First-principles data

Crystal  Symmetry  Case  Functional  Remark  Result  lab value
As4S5  P21/m  -  r²SCAN+rVV10  -  net magnetic moment μ 0.0 μB per atom  -
NaSr₂CrF₈  P2₁/c, monoclinic  -  r²SCAN+U  the magnetic order is undecided  maximum on-site magnetic moment 2.39 μB; spontaneous magnetization 0.21 T; magnetic energy difference ΔE = E_other − E_FM (lowest-energy other order) 0.0 meV per magnetic atom  -
MnFe2IrB2  I41md  -  DFT-r2SCAN  -  formation energy -0.2 eV/atom  -
TiV2O6  C2/m  -  r²SCAN+U  the magnetic order is undecided  maximum on-site magnetic moment 0.78 μB; spontaneous magnetization 0.22 T; magnetic energy difference ΔE = E_other − E_FM (lowest-energy other order) 0.0 meV per magnetic atom  -
FeCo2Rh2  P4/m  -  DFT-r2SCAN  -  formation energy 0.0 eV/atom  -
NaMgIrH₆  R-3m, rhombohedral  -  DFT-HSE06  -  calculated smallest direct band-gap energy E_g,dir 4.71 eV; calculated E_gap with SO coupling 4.61 eV  -
Sr₃Tm₂Si₅  Cmcm, orthorhombic  -  DFT-r2SCAN  -  density 4.58 g/cm³; E_compound − E_competing phases 209 meV atom⁻¹; density of states at the Fermi energy 0.24 per eV per atom  -
NbRu₃SnSb₃  R3, rhombohedral  -  r²SCAN+rVV10  -  net magnetic moment μ 0.0 μB per atom  -
Sc12Co7B16  P6/mmm  -  r²SCAN, harmonic  -  min ω_opt(Γ) (r2SCAN, < 0 if imaginary) -178 1/cm; maximum Γ-point phonon frequency ω_max (r²SCAN, no non-analytic term correction) 776 1/cm; lowest wavenumber of the cell-doubling phonons calculated with r2SCAN (negative if imaginary) -178 1/cm; r²SCAN minimum phonon frequency (negative if imaginary, otherwise set to 0) -178 1/cm; maximum phonon frequency (r2SCAN) 776 1/cm  -
CoSbSe₃  Pnma, orthorhombic  NM calculation  r²SCAN+rVV10  -  volume 21 A^3/atom  -
Cu₂₀Fe₂O₁₃  C2, monoclinic  -  r²SCAN+U  -  bulk elastic modulus 77 GPa  -
CuMoS₂  P2₁/c, monoclinic  -  r²SCAN+rVV10  -  net magnetic moment μ 0.0 μB per atom  -
BaCoPtO₄  P-1, triclinic  -  r²SCAN+U  -  density 7.86 g/cm³; E_compound − E_competing phases 104 meV atom⁻¹  -
ZrIBr  P31m, trigonal  -  DFT-r2SCAN  -  density 5.19 g/cm³; E_compound − E_competing phases 74 meV atom⁻¹; atomisation energy per atom 3.96 eV/atom  -
ThIrCu  Pnma, orthorhombic  -  DFT-r2SCAN  -  shear modulus 39 GPa; Young's modulus 108 GPa  -
Sr2RuO5  P4/nmm  -  DFT-r2SCAN  -  maximum on-site magnetic moment 0.89 μB; spontaneous magnetization 0.00 T; absolute spin polarisation at the Fermi level 0.00 %; magnetic energy difference ΔE = E_other − E_FM (lowest-energy other order) -6 meV per magnetic atom  -
AlTi₃N₅  P-1, triclinic  -  DFT-r2SCAN  -  density 4.29 g/cm³; E_compound − E_competing phases 97 meV atom⁻¹; atomisation energy per atom 6.21 eV/atom  -
MgAl₂Se₄  Fd-3m, cubic  -  AFQMC on cohesion (against r²SCAN+rVV10)  -  ΔE_coh (AFQMC − DFT) -0.07 eV/atom  -
Ba₃YInSb₄  P6₃mc, hexagonal  -  DFT-r2SCAN  -  net magnetic moment μ 0.0 μB per atom  -
β-boron trioxide  -  -  GW (G₀W₀@r²SCAN)  -  calculated energy gap 12.1 eV  B2O3 (α, hexagonal, P3121): band gap = 9.0 eV
Y₈CoRhPd₆Sb₈  F-43m, cubic  -  r²SCAN+rVV10  -  net magnetic moment μ 0.1 μB per atom  -
ZnPd₂SiO₅  P222₁, orthorhombic  -  DFT-r2SCAN  -  density 5.80 g/cm³; E_compound − E_competing phases 63 meV atom⁻¹; atomisation energy per atom 4.75 eV/atom; density of states at the Fermi energy 0.08 per eV per atom  -
NaIF₆  Fm-3m, cubic  -  DFT-r2SCAN  -  shear modulus 9.8 GPa; Young's modulus 25.9 GPa  -
SrZr₂O₅  P2₁/c, monoclinic  -  DFT-r2SCAN  -  formation energy -3.6 eV/atom  -
InWN₃  R3m, rhombohedral  -  DFT-r2SCAN  -  density 9.09 g/cm³; E_compound − E_competing phases 308 meV atom⁻¹; atomisation energy per atom 4.96 eV/atom; density of states at the Fermi energy 0.45 per eV per atom  -
ZnBeSi₂N₄  I-4, tetragonal  -  DD-RSH-CAM with spin-orbit coupling  -  calculated energy gap 5.6 eV  -
ZnScN  P6₃/mmc, hexagonal  -  DFT-r2SCAN  -  density 5.10 g/cm³; E_compound − E_competing phases 776 meV atom⁻¹; atomisation energy per atom 4.11 eV/atom; density of states at the Fermi energy 0.34 per eV per atom  -
magnesium scandium sulfide  C2/m, monoclinic  -  DFT-HSE06  -  calculated smallest direct band-gap energy E_g,dir 2.22 eV  MgSc2S4 (Fd-3m): band gap = 3.0 eV (powder, 300 K, optical)
ilmenite potassium metaantimonate  -  -  DFT-r2SCAN  -  net magnetic moment μ 0.0 μB per atom  -
Zr₄MnSi  P4/mcc, tetragonal  -  DFT-r2SCAN  -  calculated energy gap 0.0 eV  -
PNO₅  P2₁2₁2₁, orthorhombic  -  r²SCAN+rVV10  -  volume 12 A^3/atom  -
Nb₁₆Ni₈C₃  R-3m, rhombohedral  -  DFT-r2SCAN  -  bulk elastic modulus 208 GPa  -